formula, space group, case, method, remark, result, expt.
Ge2ZrSiO6, P4/mmm, -, GGA-PBEsol, -, mass per unit volume 5.145 g/cm^3; average distance from each atom to its closest neighbor 1.995 angstrom; lattice constant a 3.947 angstrom; lattice parameter c 7.469 angstrom; average distance from the Si site to its 6 nearest neighbors 1.865 angstrom, -
intermetallic PbSn9, "C2, monoclinic", at 1 GPa, GGA-PBEsol, -, mass per unit volume 7.889 g/cm^3; average distance from each atom to its closest neighbor 3.002 angstrom; smallest first-neighbour distance of tin 2.975 angstrom; maximum first-shell Sn–neighbour separation r_max 3.211 angstrom; dilatation ΔV/V -1.776 %, -
intermetallic NiFe, "Pm-3m, cubic", -, GGA-PBEsol, -, mass per unit volume 8.522 g/cm^3; average distance from each atom to its closest neighbor 2.438 angstrom; lattice constant a 2.815 angstrom; average distance from the Ni site to its 8 nearest neighbors 2.438 angstrom, "NiFe (tetrataenite, P4/mmm): density = 8.28 g/cm³"
CdGeSeTe, "R3m, rhombohedral", -, GGA-PBE, -, mass per unit volume 6.285 g/cm^3; average distance from each atom to its closest neighbor 2.863 angstrom; lattice constant a 4.194 angstrom; lattice parameter c 20.38 angstrom; average distance from the Ge site to its 6 nearest neighbors 2.946 angstrom, -
PtNi3SnSi, P3m1, -, GGA-PBEsol, -, mass per unit volume 10.70 g/cm^3; average distance from each atom to its closest neighbor 2.418 angstrom; lattice constant a 4.086 angstrom; lattice parameter c 11.12 angstrom; d_avg (Sn site to first-shell neighbours) 2.621 angstrom, -
copper silver bromide Cu3AgBr4, "P-43m, cubic", -, r2SCAN meta-GGA, -, mass per unit volume 5.262 g/cm^3; average distance from each atom to its closest neighbor 2.489 angstrom; lattice constant a 5.799 angstrom; average distance from the Br site to its 4 nearest neighbors 2.515 angstrom, -
vanadium tantalum niobium carbide VTaNbC3, "P-3m1, trigonal", P-3m1 order with 33% unlike pairs, r2SCAN meta-GGA, -, mass per unit volume 9.522 g/cm^3; average distance from each atom to its closest neighbor 2.175 angstrom; lattice constant a 3.105 angstrom; lattice parameter c 15.07 angstrom, -
yttrium indium nitride YIn7N8, "P4/mmm, tetragonal", -, GGA-PBEsol, -, mass per unit volume 8.134 g/cm^3; average distance from each atom to its closest neighbor 2.301 angstrom; lattice constant a 3.323 angstrom; lattice parameter c 18.58 angstrom; average distance from the In site to its 6 nearest neighbors 2.337 angstrom, -
Na6PBi, "P-6m2, hexagonal", -, GGA-PBEsol, -, mass per unit volume 2.932 g/cm^3; average distance from each atom to its closest neighbor 2.945 angstrom; lattice constant a 5.182 angstrom; lattice parameter c 9.203 angstrom; average distance from the P site to its 11 nearest neighbors 3.162 angstrom, -
CrVO4-type vanadium(III) orthophosphate, "Cmcm, orthorhombic", -, GGA-PBEsol, not the ground state, mass per unit volume 3.796 g/cm^3; average distance from each atom to its closest neighbor 1.607 angstrom; lattice constant a 5.207 angstrom; b 7.813 angstrom; lattice parameter c 6.277 angstrom; average distance from the V site to its 6 nearest neighbors 2.019 angstrom, "a = 5.232, b = 7.774, c = 6.285 Å (diffraction, on the paper's own axes)"
rutile HfO2, P42/mnm, -, GGA-PBEsol, -, mass per unit volume 9.455 g/cm^3; average distance from each atom to its closest neighbor 2.075 angstrom; lattice constant a 4.807 angstrom; lattice parameter c 3.200 angstrom; minimum nearest-neighbour distance for Hf 2.075 angstrom, HfO2 (phase not stated): density = 10.108 g/cm³ (X-ray diffraction)
2H-copper scandium oxide, -, -, DFT-LDA, -, mass per unit volume 4.803 g/cm^3; average distance from each atom to its closest neighbor 1.867 angstrom; lattice constant a 3.165 angstrom; lattice parameter c 11.20 angstrom; average distance from the Sc site to its 6 nearest neighbors 2.086 angstrom, "a = 3.219, c = 11.404 Å (300 K, diffraction)"
vanadium tantalum molybdenum phosphide V2TaMoP4, "P-6m2, hexagonal", -, GGA-PBE, -, mass per unit volume 7.279 g/cm^3; average distance from each atom to its closest neighbor 2.427 angstrom; lattice constant a 3.216 angstrom; lattice parameter c 25.60 angstrom; average distance from the V site to its 6 nearest neighbors 2.403 angstrom, -
MnPtNi, P3m1, -, GGA-PBEsol, not the ground state, mass per unit volume 13.06 g/cm^3; average distance from each atom to its closest neighbor 2.513 angstrom; lattice constant a 2.709 angstrom; lattice parameter c 6.176 angstrom; average distance from the Mn site to its 12 nearest neighbors 2.629 angstrom, -
alpha-LiMgP, -, -0.5% uniaxial strain along [110], GGA-PBEsol, -, mass per unit volume 1.950 g/cm^3; average distance from each atom to its closest neighbor 2.577 angstrom; smallest first-neighbour distance of phosphorus 2.576 angstrom; maximum first-shell P–neighbour separation r_max 2.587 angstrom; avg. transverse strain εT 0.097 %, -
Ge2TeS, P4/mmm, -, r2SCAN meta-GGA, -, mass per unit volume 5.413 g/cm^3; average distance from each atom to its closest neighbor 2.859 angstrom; lattice constant a 4.045 angstrom; lattice parameter c 5.718 angstrom; average distance from the Ge site to its 6 nearest neighbors 2.860 angstrom, -
intermetallic Ag9In2Sn, "P2/m, monoclinic", -, GGA-PBEsol, -, mass per unit volume 10.21 g/cm^3; average distance from each atom to its closest neighbor 2.905 angstrom; interaxial angle β in the conventional cell 108.3 degrees, -
Ba2ZnTeO6, "Fm-3m, cubic", -, GGA-PBE, -, mass per unit volume 6.705 g/cm^3; average distance from each atom to its closest neighbor 2.169 angstrom; lattice constant a 8.234 angstrom; average distance from the Te site to its 6 nearest neighbors 1.958 angstrom, -
V2C, P-3m1, -, GGA-PBEsol, -, mass per unit volume 5.918 g/cm^3; average distance from each atom to its closest neighbor 2.012 angstrom; lattice constant a 2.868 angstrom; lattice parameter c 4.487 angstrom; average distance from the V site to its 3 nearest neighbors 2.012 angstrom, "density = 5.75 g/cm³ (Mo2C type, x-ray), a = 2.906, c = 4.597 Å (Mo2C type, pseudohexagonal)"
LiBTe2, "R3m, rhombohedral", -, GGA-PBE, -, mass per unit volume 4.766 g/cm^3; average distance from each atom to its closest neighbor 2.338 angstrom; lattice constant a 3.905 angstrom; lattice parameter c 21.60 angstrom; d_avg (Te site to first-shell neighbours) 2.373 angstrom, -
Na2O (disodium oxide), "Pn-3m, cubic", -, GGA-PBE, -, mass per unit volume 1.595 g/cm^3; average distance from each atom to its closest neighbor 2.188 angstrom; lattice constant a 5.053 angstrom; average distance from the Na site to its 2 nearest neighbors 2.188 angstrom, Na2O (Fm-3m): density = 2.395 g/cm³
strontium magnesium oxide SrMgO2, "P4/mmm, tetragonal", -, r2SCAN meta-GGA, -, mass per unit volume 4.265 g/cm^3; average distance from each atom to its closest neighbor 2.402 angstrom; lattice constant a 3.415 angstrom; lattice parameter c 4.804 angstrom; average distance from the O site to its 6 nearest neighbors 2.411 angstrom, -
CuSe (copper monoselenide), "P63mc, hexagonal", -, r2SCAN+D3(BJ), -, mass per unit volume 6.004 g/cm^3; average distance from each atom to its closest neighbor 2.334 angstrom; lattice constant a 3.726 angstrom; lattice parameter c 6.557 angstrom; minimum nearest-neighbour distance for Cu 2.334 angstrom, "CuSe (klockmannite, P63/mmc): density = 6.122 g/cm³ (298 K, X-ray density)"
GeZn2O3, "P3m1, trigonal", -, GGA-PBE, -, mass per unit volume 5.062 g/cm^3; average distance from each atom to its closest neighbor 2.027 angstrom; lattice constant a 3.297 angstrom; lattice parameter c 8.760 angstrom; average distance from the Ge site to its 4 nearest neighbors 2.239 angstrom, -